HISS run on rutile SnO2 finished: volume per atom = 11.8 A^3/atom; vs experiment: volume 11.91 Å³/atom (diffraction)
DFT (LDA) run on Al2 Ga1 Zr1 (No. 139) finished: bulk modulus = 114 GPa